Calculated properties

NbW3S5Se3 (Pm), +1.5% biaxial strain in the (001) plane | PBE+D3(BJ) (remark: doubtful) | density of states within about 0.4 eV of the Fermi level: 0.256 states/eV per atom
Co3NiSi8 (#65), under biaxial strain of -1% in the (010) plane | DFT (PBE) | density of states within about 0.4 eV of the Fermi level: 0.266 states/eV per atom | energy relative to the unstrained cell: 1.555 meV/atom | mean in-plane stress, positive in tension: -2.035 GPa
Co4B3 (#15) | DFT (PBE) | density of states within about 0.4 eV of the Fermi level: 0.898 states/eV per atom | spin polarisation near the Fermi level: -29.48 % | largest spin moment on one atom: 0.382 μB
W2TaN3 (#71) | DFT (r2SCAN) | density of states within about 0.4 eV of the Fermi level: 0.443 states/eV per atom
WSnS4 (#51), under uniaxial strain of +1% in the [010] direction | PBE+D3(BJ) (remark: doubtful) | density of states within about 0.4 eV of the Fermi level: 0.306 states/eV per atom
Rh2NiAgAl12 (#139), 6 GPa | DFT (PBEsol) | density of states within about 0.4 eV of the Fermi level: 0.338 states/eV per atom
HfNbV2O8 (#12), under biaxial strain of +1.2% in the (100) plane | RPBE (remark: doubtful) | density of states within about 0.4 eV of the Fermi level: 0.490 states/eV per atom | spin polarisation near the Fermi level: 99.42 %
Zr3CN2 (#12), under +5.4% shear between [001] and [010] | WC | density of states within about 0.4 eV of the Fermi level: 0.286 states/eV per atom
Ba2SmCu3O7 (Pmmm), +1.2% biaxial strain in the (001) plane | DFT (PBEsol) | density of states within about 0.4 eV of the Fermi level: 0.690 states/eV per atom | spin polarisation near the Fermi level: 54.10 % | mean in-plane stress, positive in tension: 3.442 GPa
HfGe2NbO8 (#25) | DFT (PBEsol) (remark: doubtful) | density of states within about 0.4 eV of the Fermi level: 0.201 states/eV per atom
MnTe (#63), under uniaxial strain of +2.4% in the [010] direction, other dimensions fixed | DFT (PBE) | density of states within about 0.4 eV of the Fermi level: 0.505 states/eV per atom | largest spin moment on one atom: 4.226 μB; vs experimental value: unstrained MnTe (NiAs type, P63/mmc): ordered moment 5 μB (for Mn)
FeSn2 (#69), under uniaxial strain of +2% in the [001] direction, other dimensions fixed | DFT (PBEsol) | density of states within about 0.4 eV of the Fermi level: 0.543 states/eV per atom | largest spin moment on one atom: 1.732 μB | energy relative to the unstrained cell: 4.424 meV/atom | uniaxial stress, positive in tension: 3.805 GPa; vs experimental value: unstrained FeSn2 (I4/mcm): ordered moment 1.7 μB (for Fe, 5 K, magnetic structure in MAGNDATA)